* Hf3Bi in #82: r²SCAN mean atomic volume 23.1 A^3/atom
* Nb5C4O in R-3m: r²SCAN mean atomic volume 11.3 A^3/atom
* Th4C3 in Pm-3m: PBEsol mean atomic volume 20.6 A^3/atom
* Ti2TaWC4 in #166: r²SCAN mean atomic volume 10.4 A^3/atom
* Ni3Sb in #139: r²SCAN mean atomic volume 12.6 A^3/atom [observed: Ni3Sb (Pmmn): volume 13.02 Å³/atom (diffraction)]
* ZrSn3O8 in Pmn21: r²SCAN mean atomic volume 12.3 A^3/atom
* SrPt3O4 in #223: r²SCAN mean atomic volume 12.7 A^3/atom
* Ga2GeTe in #122: r2SCANh mean atomic volume 26.3 A^3/atom
* CuGaSi2As4 in #82: r2SCAN+rVV10 mean atomic volume 20.8 A^3/atom
* BiSiBO5 in #144: r²SCAN mean atomic volume 11.1 A^3/atom
* Sb6Te13 in #164: r2SCAN+rVV10 mean atomic volume 33.2 A^3/atom
* YAuC in #12: r²SCAN mean atomic volume 19.0 A^3/atom
* BaMgBe4 in #191: PBEsol mean atomic volume 17.2 A^3/atom
* KCo2P2 in #139: r²SCAN mean atomic volume 17.5 A^3/atom
* BaLaCuTe3 in Pnma: HSE06 mean atomic volume 32.1 A^3/atom [observed: volume 32.60 Å³/atom (diffraction)]
* L21 Ru2TaGa: r²SCAN mean atomic volume 14.5 A^3/atom
* Ir4Cu in #166: r²SCAN mean atomic volume 13.8 A^3/atom
* SrCN2 (strontium cyanamide) in #58: r2SCANh mean atomic volume 16.8 A^3/atom [observed: SrCN2 (R-3m): volume 17.12 Å³/atom (293 K, diffraction)]
* LaBiO2Te in Cmcm: r2SCAN+rVV10 mean atomic volume 21.0 A^3/atom
* TiVMn3Fe4Si3 in #156: r²SCAN mean atomic volume 11.0 A^3/atom
* Mg3Al2N4 in #15: r2SCAN+rVV10 mean atomic volume 10.7 A^3/atom
* Ag3Au3Nb2Te8 in #160: r2SCAN+rVV10 mean atomic volume 30.9 A^3/atom
* YSc2N in P63/mmc: r²SCAN mean atomic volume 19.9 A^3/atom
* TiGe7O16 in #3: r²SCAN mean atomic volume 9.3 A^3/atom
* wulfenite (PbMoO4) in I41/a: r²SCAN mean atomic volume 15.0 A^3/atom [observed: volume 14.88 Å³/atom (diffraction)]
* Ca4RuSi in P4/nmm: PBEsol mean atomic volume 30.5 A^3/atom
* LuYGaSbO7 in #15: r²SCAN mean atomic volume 12.1 A^3/atom
* Sr2Pb in #225: r²SCAN mean atomic volume 43.6 A^3/atom [observed: Sr2Pb (Pnma): volume 38.47 Å³/atom (diffraction)]
* LiAlSiS4 in #82: r2SCAN+rVV10 mean atomic volume 20.3 A^3/atom
* GeNBr in #29: r²SCAN mean atomic volume 21.8 A^3/atom
* 1T-hafnium disulfide: r2SCAN+rVV10 mean atomic volume 22.4 A^3/atom
* bcc calcium: r²SCAN mean atomic volume 43.2 A^3/atom [observed: Ca (Fm-3m): volume 43.63 Å³/atom (299 K, diffraction)]